Calculated properties

When Sc2IrCuAl4 (Pm) is calculated with LDA, the computed band gap is 0.00 eV.

When TiAu3Zn3 (R-3) is calculated with HSE06, the computed band gap is 0.00 eV.

We ran r2SCAN+rVV10 on a substitutional Pb impurity at the Ta site in monoclinic lanthanum tantalate (P21/c) (Pb doping level: 12.5%) and found that its net spin moment of the cell is 1 μB and its largest spin moment on one atom is 0.439 μB.

We ran CHGNet 0.3.0 (machine-learned potential) on the Ag9Cu (101) surface (P4/mmm) (8.5 Å thick) and found that its surface energy is 0.65 J/m².

When the Li2NbF6 (10-10) surface (P-31m) (12.8 Å thick) is calculated with LDA (remark: doubtful), the work function is 3.19 eV.

We ran HISS on NbW3Mo2 (Imma) and found that its computed band gap is 0.00 eV.

We ran MS-B86bl on a neutral Mo-on-Se antisite defect (site 4 of 6) in NbMo3Se6Te2 (P3m1) (36-atom supercell, elemental reference states) (remark: doubtful: it includes the strain energy of another functional's geometry) and found that its formation energy is 3.57 eV.

We ran AM05 on double perovskite Ba2NiMoO6 and found that its volume is 12.9 Å³ per atom. Experimentally, it has a volume of 13.03 Å³/atom (diffraction).

When the NaLiTe (100) surface (P4/nmm) (13.4 Å thick) is calculated with WC, the electron affinity is 2.56 eV.

We ran MACE-MPA-0 (machine-learned potential) on GdAuSn (P63mc) and found that its volume is 24.3 Å³ per atom.

We ran PBEsol+D3 on the MgZnS2 (010) surface (Pmc21) (20.3 Å thick) and found that its electron affinity is 3.58 eV.

We ran HSE06 on the (110) surface of TiTaWAl (P4mm) (9.2 Å film) and found that its computed band gap is 0.00 eV.

When RuCo6 (R-3) is calculated with PBEsol, the transverse speed of sound in a polycrystal is 3.508 km/s and the elastic Debye temperature is 526.2 K.

We ran r2SCAN on SrMoF6 (R-3) and found that its formation energy is -3.26 eV per atom.

We ran r2SCAN+D3(BJ) on a substitutional Nb impurity at the Hf site (next to 3 S and 3 Se) in Hf2SSe3 (P3m1) (1 in every 8 substituted) and found that its lattice constant a is 3.692 Å, its lattice constant c is 12.21 Å, its mean distance from the doped site to its 6 nearest neighbours is 2.574 Å and its change in volume per atom is -1.525 %.

We ran r2SCAN on Mg2VI6 (P-31m) and found that its largest spin moment on one atom is 2.653 μB.

We ran PBEsol on MgZrZnSn (P-1) and found that its bulk modulus is 88 GPa.

We ran r2SCAN on a neutral interstitial H atom in TaCo6Al (P-6m2) (24-atom supercell, elemental reference states) and found that its formation energy is -0.18 eV.

When a substitutional Bi impurity at the Te site in InGeTe3 (P-31m) (Bi doping level: 5.56%) is calculated with r2SCAN+D3(BJ), the lattice constant a is 7.158 Å, the lattice constant c is 7.248 Å, the mean distance from the doped site to its nearest neighbour is 2.712 Å and the change in volume per atom is 0.173 %.

We ran PBEsol on the rhodium(III) oxide (100) surface (Pbcn) (3.6 Å thick) and found that its surface energy is 1.47 J/m².

We ran PBEsol on a neutral Cs vacancy in Cs2AgIrCl6 (Fm-3m) (30-atom cell) and found that its mean outward shift of the defect site's first shell of neighbours is 0.030 Å and its largest shift of a host atom is 0.269 Å.

When the Ti2MoGe6 (001) surface (C222) (20.1 Å thick) is calculated with LDA, the computed band gap is 0.00 eV.

When a substitutional P impurity at the S site (site 1 of 2) in Sc4SeS3 (Cmmm) (1 in every 12 substituted) is calculated with HSE06, the density of states within about 0.4 eV of the Fermi level is 0.367 states/eV per atom.

We ran r2SCAN on the Rh3CuGa4 (100) surface (I4/mmm) (4.0 Å thick) and found that its work function is 4.69 eV.

When W3Te4 (R-3) is calculated with HSE06, the computed band gap is 0.00 eV.

When a neutral H interstitial in Sc3N2 (P-3m1) (35-atom cell) is calculated with HSE06, the density of states within about 0.4 eV of the Fermi level is 0.330 states/eV per atom.

When a neutral O vacancy (site 4 of 4) in PdCuP2O7 (C2) (33-atom simulation cell) is calculated with vdW-DF-cx (remark: not the ground state), the density of states within about 0.4 eV of the Fermi level is 0.390 states/eV per atom, the net spin moment of the cell is 0.002 μB and the largest spin moment on one atom is 0.001 μB.

We ran PBEsol on Ba3ScHf2O9 (P-3m1) and found that its lattice constant a is 5.878 Å and its lattice constant c is 7.207 Å.

When RbCuO2 (Cmcm) is calculated with HISS, the computed smallest direct gap is 4.220 eV.

We ran r2SCAN on a neutral F vacancy (next to 1 Na and 1 Nb) in Cs2NaNbOF5 (I4mm) (30-atom simulation cell) (remark: doubtful: the average over energy may be far from the value at the Fermi level itself, and can even change the other way) and found that its density of states within about 0.4 eV of the Fermi level is 0.314 states/eV per atom.

When a substitutional Hg impurity at the Zn site in beta-zinc oxalate (1 in every 6 substituted) is calculated with PET-OMat-S (machine-learned potential) (remark: doubtful: it includes the strain energy of another functional's geometry), the substitution energy is 2.61 eV.

We ran r2SCAN+D3(BJ)-ATM+SOC on a neutral Ga vacancy (site 2 of 3) in InGa3AsSb3 (Pmm2) (32-atom supercell, elemental reference states) (remark: doubtful: it includes the strain energy of another functional's geometry) and found that its formation energy is 2.33 eV.